Formula	Space group	System	Functional	Remark	Result	measured
CdCl2	R-3m	2D slab, 1L	rVV10	-	mean electron mass 0.46 m_e	-
PdK2Cl6	Fm-3m	(111)-oriented surface, slab thickness = 17.2 Å	HSE06@PBE	-	calculated smallest direct gap 2.479 eV	-
Sn2TiHfS5Se3	Pm	-	r2SCAN+D3(BJ)	-	volume 23.3 Å³/atom	-
niccolite (NiAs)	-	(11-20)-oriented surface, slab thickness = 9.1 Å	revPBE+SOC	doubtful: it includes the strain energy of another functional's geometry	surface energy 0.74 J/m2	-
Na2O	Fm-3m	neutral Na vacancy, 48-atom cell	rev-vdW-DF2	-	net spin moment of the cell 0.998 μB; largest spin moment on one atom 0.107 μB	-
HfTiO4	P21	neutral Hf vacancy, 24-atom cell	r2SCAN+rVV10	-	net spin moment of the cell 4 μB; largest spin moment on one atom 0.733 μB	-
SnZrBa2O6	Fm-3m	-	HSE06	-	calculated band gap 5.78 eV	BaZr0.5Sn0.5O3 (alloy, Pm-3m): band gap 4.2 eV (UV-vis diffuse reflectance at room temperature)
Cu2Sb-type Mn2As	-	Ge on the As site, sublattice concentration 1/8	PBE	-	density of states within about 0.4 eV of the Fermi level 0.680 states/eV per atom; spin polarisation near the Fermi level -26.32 %; net spin moment of the cell 40.66 μB; largest spin moment on one atom 3.077 μB	-
Ga5P2As3	Imm2	(100)-oriented surface, slab thickness = 7.9 Å	rSCAN	-	electron affinity 4.04 eV	-
GaAlIn4Sc4N10	Pm	-	PBEsol	-	calculated band gap 1.71 eV	-
LaY5Nb2O14	C2/m	-	LDA	-	calculated band gap 3.01 eV	-
Zn2FeNb	P4/mmm	-	PBE	-	density of states within about 0.2 eV of the Fermi level 0.517 states/eV per atom; mean Fermi velocity 4.341 10⁵ m/s; spin polarisation near the Fermi level -18.12 %; largest spin moment on one atom 2.385 μB	-
TiSiN2S	Cm	-	PBE	-	density 3.080 g/cm³; mean distance to the nearest neighbour 1.859 Å; lattice constant a 5.307 Å; lattice constant b 10.81 Å; lattice constant c 5.164 Å; β of the conventional cell 98.01 °	-
BiSb3S3Te3	Cm	2D slab, layer count 2	PBE+D3(BJ)	doubtful	electron affinity 5.55 eV	-
HfSnO4	Cmmm	(010) surface, 6.8 Å film	PBEsol	-	electron affinity 4.91 eV	-
ZrHfBr8	P2	neutral Br self-interstitial, 30-atom supercell	AM05	-	calculated widest gap near the Fermi level 1.456 eV; calculated gap between filled and empty levels 0.439 eV	-
CrFeB2	Pmc21	(010) surface, 8.1 Å film	PET-OMat-S (machine-learned potential)	-	surface energy 3.13 J/m2	-
Ni2PdPt3Fe2	Cmmm	-	SevenNet-0 (machine-learned potential)	-	shear modulus (Hill average) 63.18 GPa; Young's modulus (Hill average) 167.5 GPa	-
WMoV4O16	C2	-	HSE06	-	calculated band gap 2.11 eV	-
C40 NbSi2	-	-	PBE	-	lattice constant a 4.812 Å; lattice constant c 6.611 Å; density 5.601 g/cm³; mean distance to the nearest neighbour 2.589 Å; shortest distance between two atoms 2.573 Å	a = 4.791, c = 6.588 Å (CrSi2 type), density 5.7 g/cm³ (hexagonal, 298 K)
InAl4Sb5	Cm	neutral Al vacancy (site 3 of 4), 30-atom cell	PBEsol	-	mean outward shift of the defect site's first shell of neighbours -0.316 Å; largest shift of a host atom 0.390 Å	-
L10 FeNi	-	(101)-oriented surface, slab thickness = 8.1 Å	PBEsol	-	net moment 1.66 μB/atom	-
In2TeSe	Cm	-	HSE06@PBE	-	calculated band gap 0.83 eV	-
YN	F-43m	neutral Y vacancy, 32-atom cell, Y-rich	PBE	-	defect formation energy 8.78 eV	-
NbO	Pm-3m	Bi on the Nb site, sublattice concentration 1/12	r2SCAN	-	lattice constant a 4.269 Å; mean distance from the doped site to its 4 nearest neighbours 2.310 Å; change in volume per atom 3.773 %	-
α-cristobalite-like CO2	-	-	PBEsol	-	density 3.235 g/cm³; mean distance to the nearest neighbour 1.370 Å; lattice constant a 4.024 Å; lattice constant c 5.580 Å; mean distance from C to its 4 nearest neighbours 1.393 Å	CO2 (solid, Pa-3): density 1.627 g/cm³ (143 K)
InAlFe6C2	Fm-3m	-	r2SCAN	-	net moment 1.23 μB/atom	-
M'-TaYO4	-	N on the O site (3-fold site), doped with 3.12% nitrogen	PBE	-	lattice constant a 5.150 Å; lattice constant b 5.547 Å; lattice constant c 5.337 Å; mean distance from the doped site to its nearest neighbour 1.952 Å; change in volume per atom 0.445 %	-
Sn5SSe4	R-3m	-	PBEsol	-	volume 25.7 Å³/atom	-
Sc5Al3N8	C2/m	neutral Sc vacancy (site 2 of 3), 32-atom cell	HSE06	-	calculated widest gap near the Fermi level 1.021 eV; calculated gap between filled and empty levels 0.000 eV	-
InAlCo2Zr12Sb2	P-6	-	PBEsol	-	density 7.247 g/cm³; mean distance to the nearest neighbour 2.760 Å; lattice constant a 7.868 Å; lattice constant c 6.829 Å; mean distance from Al to its 9 nearest neighbours 2.939 Å; mean distance from In to its 9 nearest neighbours 2.991 Å	-
MoWNbSi6	Fmm2	(100)-oriented surface, slab thickness = 9.1 Å	PBEsol	-	mean distance to the nearest neighbour 2.558 Å; distance between the film's outermost nuclei 6.999 Å; shortest distance between two atoms 2.503 Å	-